Crystal, Space group, Method, Remark, Maximum zone-center phonon frequency (no LO-TO splitting) [cm^-1], experiment
fluorite-type gold dialuminide, -, r2SCAN meta-GGA, without LO-TO splitting, 260, -
Ca₅TaN₅, Pbcm, r2SCAN meta-GGA, without LO-TO splitting, 829, -
ErPO4, I41/amd, r2SCAN meta-GGA, without LO-TO splitting, 1065, "highest zone-centre phonon 1058 cm⁻¹ (295 K, micro-Raman)"
CuAlTiS₄, Imma, r2SCAN meta-GGA, without LO-TO splitting, 426, -